Simulation summary

At the HSE06 hybrid DFT level, a slab model of the (100) surface of GeScTe (about 10 Å thick (on the ordered crystal's own axes), with S for the outermost Te) shows a calculated band gap Eg of 0.00 eV.
According to SCAN+rVV10, the (100) surface plane of orthorhombic NaIO₃ (sodium iodate) [Pnma] (6.4 Å film) has an electron affinity χ of 3.13 eV.
According to r2SCAN meta-GGA, a neutral Si monovacancy (V_Si) (next to 4 Ni and 6 Si) in monoclinic NiSi₄Ti [C2/m] (36-atom cell, from the pure elements) has a formation energy of 0.97 eV.
According to MACE-MPA-0 (machine-learned potential), Te-site Se (Se_Te) (6-fold site) in hexagonal Sb₂Te (1 in 12) (remark: doubtful: it includes the strain energy of another functional's geometry) has a substitutional energy of -0.12 eV.
According to PET-OMat-S (machine-learned potential), Cu-site Co (Co_Cu) in rhombohedral Cu₃NbS₃Se [R3m] (1 in 12) has a substitutional energy of 0.62 eV.
According to HSE06 hybrid DFT, Ag substituting for Pd (12-fold site) in Pd5Al2 [C2/c] (1 in 20) has a substitutional energy of 0.90 eV.
According to HSE06 hybrid DFT, Al-site Zn (Zn_Al) in cubic AlGaLaY [F-43m] (1 in 16) has a density of states within about 0.4 eV of the Fermi energy of 0.347 states/eV per atom.
According to HISS, a two-dimensional crystal of monoclinic F₂I₂O₆Sn [P2₁] (1 layer) has a calculated band gap Eg of 5.84 eV. Experiment gives bulk F2I2O6Sn (P21) a band gap of 4.08 eV.
At the DFT (PBEsol) level, SrCaAs2P4 [P1] shows a shear sound speed (polycrystalline) of 2.707 km/s and a Debye temperature from elastic wave velocities of 320.8 K.
At the DFT (PBEsol) level, the (0001) surface of In8GaSn6 [R-3] (12.7 Å film) shows a density of states within about 0.2 eV of the Fermi energy of 0.497 states/eV per atom.
According to r2SCAN meta-GGA, orthorhombic MoSiV₂ (110) [Ama2] (9.6 Å film) has an electron work function of 4.10 eV.
According to DFT (PBEsol), a slab model of the (11-20) surface of Co₂NiSi₃ (about 8 Å thick ({110} on the underlying cubic axes), with Mn for the outermost Co) has an electron work function of 4.84 eV.
At the r²SCAN+D3(BJ) level, orthorhombic ordered HfTaTe₀.₅Se₀.₅ [Imma] shows a heat of formation of -0.69 eV per atom.
At the MS0 level, a two-dimensional crystal of tetragonal HfTe [P4/nmm] (1 layer) (remark: doubtful: it includes the strain energy of another functional's geometry) shows a heat of formation of -0.67 eV per atom.
At the r2SCAN meta-GGA level, Ga-site Cd (Cd_Ga) (site 2 of 2) in tetragonal Ga₆MgZr [P4/mmm] (1 in 24) shows a density of states within about 0.4 eV of the Fermi energy of 0.339 states/eV per atom.
At the r²SCAN+rVV10 level, a neutral Se monovacancy (V_Se) (site 8 of 8) in monoclinic Mo₂Se₈TaW [Cm] (24-atom cell) shows a density of states within about 0.4 eV of the Fermi energy of 0.183 states/eV per atom.
At the r²SCAN+D3(BJ) level, monoclinic Ga₂Se₄Te [C2/m] shows a calculated band gap Eg of 1.27 eV.
At the HSE06 hybrid DFT level, a neutral Hf monovacancy (V_Hf) (site 1 of 2) in triclinic Hf₂NbO₈Ti [P1] (36-atom cell, from the pure elements) (remark: doubtful: it includes the strain energy of another functional's geometry) shows a formation energy of 7.13 eV.
According to r²SCAN+D3(BJ), a two-dimensional crystal of rhombohedral InO₃Sb [R-3] (1 layer) has a VBM depth below vacuum of 5.78 eV.
At the rev-vdW-DF2 level, Si-site Pt (Pt_Si) in Mn5Si3-type pentatitanium trisilicide (1 in 12) (remark: doubtful: it includes the strain energy of another functional's geometry) shows a substitutional energy of 0.46 eV.
At the rMS-RPBEl level, tetragonal Au₂GaSb [I-42d] (remark: doubtful: it includes the strain energy of another functional's geometry) shows a heat of formation of -0.09 eV per atom.
At the DFT (PBEsol) level, As-site P (P_As) (site 2 of 3) in orthorhombic As₄La₂Ni₃Ru [C222] (1 in 12) shows a density of states within about 0.4 eV of the Fermi energy of 0.553 states/eV per atom.
According to r²SCAN+D3(BJ)-ATM, the (100) surface of Cd2OSe [Cmc21] (5.6 Å film) has a VBM depth below vacuum of 5.51 eV.
At the DFT (PBEsol) level, neutral antisite Sc on the Rh sublattice (Sc_Rh) in tetragonal Rh₂ScSi [I4/mmm] (32-atom cell, from the pure elements) shows a formation energy of 1.72 eV.